{"formula": "Ge2SnSiO8", "sg": "Pmmm", "case": "+1% uniaxial strain along [001]", "xc": "DFT (PBEsol)", "cell volume per atom [Å^3/atom]": 10}
{"formula": "kesterite Cu2ZnSnSe4", "sg": "I-4", "case": "+2.25% biaxial strain in the (110) plane", "xc": "SG4", "cell volume per atom [Å^3/atom]": 23, "observed": "unstrained Cu2ZnSnSe4 (I-42m): volume 22.93 Å³/atom (diffraction)"}
{"formula": "indium scandium oxide (InScO3)", "sg": "R3m", "xc": "SevenNet-l3i5+D3(BJ) (machine-learned potential)", "cell volume per atom [Å^3/atom]": 13}
{"formula": "Ti3Ru2In3", "sg": "P-62m", "xc": "r2SCAN meta-GGA", "cell volume per atom [Å^3/atom]": 18}
{"formula": "InCuO", "sg": "Cmme", "xc": "DFT (PBEsol)", "cell volume per atom [Å^3/atom]": 17}
{"formula": "lanthanum mercury oxide (La3HgO)", "sg": "Pm-3m", "xc": "DFT (PBEsol)", "cell volume per atom [Å^3/atom]": 25}
{"formula": "lutetium scandium antimonide (Lu3ScSb4)", "sg": "Pm-3m", "case": "+1.5% uniaxial strain along [111]", "xc": "PET-OMAD-S+D3(BJ) (machine-learned potential)", "cell volume per atom [Å^3/atom]": 26}
{"formula": "scandium hafnium niobium oxide (ScHf2NbO8)", "sg": "I-4m2", "xc": "MACE-MPA-0+D3(BJ) (machine-learned potential)", "cell volume per atom [Å^3/atom]": 13}
{"formula": "gold silver antimonide (Au2AgSb)", "sg": "P4/mmm", "xc": "PET-OMat-S (machine-learned potential)", "cell volume per atom [Å^3/atom]": 20}
{"formula": "magnesium mercury zinc sulfide (MgHg2Zn3S6)", "sg": "Pmm2", "case": "at 2 GPa", "xc": "HSE06 hybrid DFT", "cell volume per atom [Å^3/atom]": 22}
{"formula": "barium copper nickel fluoride (BaCuNiF6)", "sg": "C2", "xc": "MACE-MPA-0 (machine-learned potential)", "cell volume per atom [Å^3/atom]": 16}
{"formula": "ordered Sn0.125Ge0.875", "sg": "P-4m2", "xc": "SCAN", "cell volume per atom [Å^3/atom]": 24}
{"formula": "titanium sulfide (Ti2S3)", "sg": "R-3", "case": "+1.5% uniaxial strain along [11-20]", "xc": "r²SCAN+D3(BJ)-ATM", "cell volume per atom [Å^3/atom]": 18}
{"formula": "scandium hafnium nitride (ScHfN)", "sg": "P-6m2", "case": "at 10 GPa", "xc": "DFT (PBEsol)", "cell volume per atom [Å^3/atom]": 14}
{"formula": "Pb2BeSSe2", "sg": "I4mm", "xc": "DFT (PBEsol)", "cell volume per atom [Å^3/atom]": 24}
{"formula": "BaGa2SnO6", "sg": "P4/mmm", "xc": "MACE-MPA-0 (machine-learned potential)", "cell volume per atom [Å^3/atom]": 12}